Computed values

Task: estimate the PBEsol result for monoclinic ordered Ge0.5Sn0.5S0.5Te0.5 (C2/m, No. 12) (remark: without LO-TO splitting).
Answer: top zone-centre optical mode 188 cm^-1

Task: estimate the MACE-MPA-0 (machine-learned potential) result for rhombohedral NaLi2As (R3m, No. 160) (remark: without LO-TO splitting).
Answer: top zone-centre optical mode 421 cm^-1

Q: What does PBEsol give for cubic SrSiO3 (Pm-3m, No. 221) (-0.8% uniaxial strain along [110]) (remark: without LO-TO splitting)?
A: The top zone-centre optical mode is 641 cm^-1.

Q: What does HSE06 give for orthorhombic Rb2AuBi (Cmcm, No. 63) (remark: without LO-TO splitting)?
A: The top zone-centre optical mode is 148 cm^-1.

Task: estimate the rVV10 result for hexagonal LuHBrI (P6_3mc, No. 186) (remark: without LO-TO splitting).
Answer: top zone-centre optical mode 995 cm^-1

Q: What does SevenNet-0 (machine-learned potential) give for orthorhombic TiNbNi (Ima2, No. 46) (remark: without LO-TO splitting)?
A: The top zone-centre optical mode is 288 cm^-1.

Task: estimate the HSE06 result for Hf2Zr2O (P-3m1) (remark: without LO-TO splitting).
Answer: top zone-centre optical mode 429 cm^-1

Task: estimate the r2SCAN result for hexagonal Y2Ni2Te (P-6m2, No. 187) (-1% biaxial strain in the (0001) plane) (remark: without LO-TO splitting).
Answer: top zone-centre optical mode 256 cm^-1

Task: estimate the r2SCAN result for Pb4SSe3 (R3m) (remark: without LO-TO splitting).
Answer: top zone-centre optical mode 247 cm^-1

Task: estimate the r2SCAN result for Ga3In2N4Sb (Cm) (remark: without LO-TO splitting).
Answer: top zone-centre optical mode 619 cm^-1

Q: What does EAM (force field) give for monoclinic NiPt2Au9 (C2/m, No. 12) (+1.5% biaxial strain in the (001) plane) (remark: without LO-TO splitting)?
A: The top zone-centre optical mode is 182 cm^-1.

Task: estimate the HISS result for cubic IrGaGe (F-43m, No. 216) (on the lattice of CoGaGe) (remark: without LO-TO splitting).
Answer: top zone-centre optical mode 260 cm^-1

Q: What does PET-OMat-S (machine-learned potential) give for TaNi5 (P-62m) (remark: without LO-TO splitting)?
A: The top zone-centre optical mode is 284 cm^-1.

Q: What does r2SCAN give for rhombohedral ordered In0.5Ga0.5P0.75As0.25 (R3m, No. 160) (remark: without LO-TO splitting)?
A: The top zone-centre optical mode is 366 cm^-1.

Q: What does PBEsol give for Mg2CdO3 (P-6m2) (remark: without LO-TO splitting)?
A: The top zone-centre optical mode is 599 cm^-1.

Q: What does HSE06 give for orthorhombic TiV2Ga3 (Cmmm, No. 65) (-1.2% uniaxial strain along [010]) (remark: without LO-TO splitting)?
A: The top zone-centre optical mode is 321 cm^-1.

Task: estimate the PET-OMat-S (machine-learned potential) result for tetragonal ordered In0.5Ga0.5As0.5P0.5 (P-4m2, No. 115) (-0.75% uniaxial strain along [001]) (remark: without LO-TO splitting).
Answer: top zone-centre optical mode 326 cm^-1

Q: What does PBEsol give for Hf2NbN (Cmmm) (remark: without LO-TO splitting)?
A: The top zone-centre optical mode is 662 cm^-1.

Q: What does PBEsol give for orthorhombic BaAu2P4 (Fddd, No. 70) (+2% biaxial strain in the (010) plane, other dimensions held) (remark: without LO-TO splitting)?
A: The top zone-centre optical mode is 437 cm^-1.

Q: What does r2SCAN give for cubic NbW (Fd-3m, No. 227) (-1% uniaxial strain along [001]) (remark: without LO-TO splitting)?
A: The top zone-centre optical mode is 254 cm^-1.

Q: What does PBEsol give for tetragonal Mg2ZrRh4Ge (P4/mmm, No. 123) (remark: without LO-TO splitting)?
A: The top zone-centre optical mode is 350 cm^-1.

Q: What does r2SCAN give for Bi2S2Se (Immm) (remark: without LO-TO splitting)?
A: The top zone-centre optical mode is 215 cm^-1.

Task: estimate the PBEsol result for monoclinic SrTiF5 (C2/c, No. 15) (at 6 GPa) (remark: without LO-TO splitting).
Answer: top zone-centre optical mode 591 cm^-1

Task: estimate the r2SCAN result for tetragonal B2AsN (P-4m2, No. 115) (remark: without LO-TO splitting).
Answer: top zone-centre optical mode 862 cm^-1

Task: estimate the PBEsol result for triclinic Cd2Zn4SeS5 (P1, No. 1) (+3% uniaxial strain along [001], other dimensions held) (remark: without LO-TO splitting).
Answer: top zone-centre optical mode 310 cm^-1

Task: estimate the PET-OMat-S (machine-learned potential) result for monoclinic In2SnBi2 (C2/m, No. 12) (remark: without LO-TO splitting).
Answer: top zone-centre optical mode 101 cm^-1

Task: estimate the PET-OMAD-S (machine-learned potential) result for GaNbO4 (P21212) (remark: without LO-TO splitting).
Answer: top zone-centre optical mode 804 cm^-1

Q: What does PET-OMat-S (machine-learned potential) give for MgRuIrAl (F-43m) (remark: without LO-TO splitting)?
A: The top zone-centre optical mode is 342 cm^-1.

Q: What does r2SCAN give for hexagonal NbIrCo (P6_3/mmc, No. 194) (+3.6% uniaxial strain along [11-20]) (remark: without LO-TO splitting)?
A: The top zone-centre optical mode is 248 cm^-1.

Task: estimate the r2SCAN result for tetragonal MgLa3Y2 (P4/mmm, No. 123) (-1.5% uniaxial strain along [110]) (remark: doubtful: it relaxed to a cell whose proportions differ from the given one's by over 8%; without LO-TO splitting).
Answer: top zone-centre optical mode 201 cm^-1

Q: What does r2SCAN give for tetragonal ordered NbHfGe0.5Si0.5 (P4mm, No. 99) (on the lattice of Nb2Ti2GeSi) (remark: without LO-TO splitting)?
A: The top zone-centre optical mode is 427 cm^-1.

Q: What does AM05 give for rock-salt ZnTe (Fm-3m, No. 225) (remark: without LO-TO splitting)?
A: The top zone-centre optical mode is 97 cm^-1.
As measured, ZnTe (zinc blende, F-43m) has a highest zone-centre phonon of 177 cm⁻¹ (single crystal, 300 K, off-resonance Raman).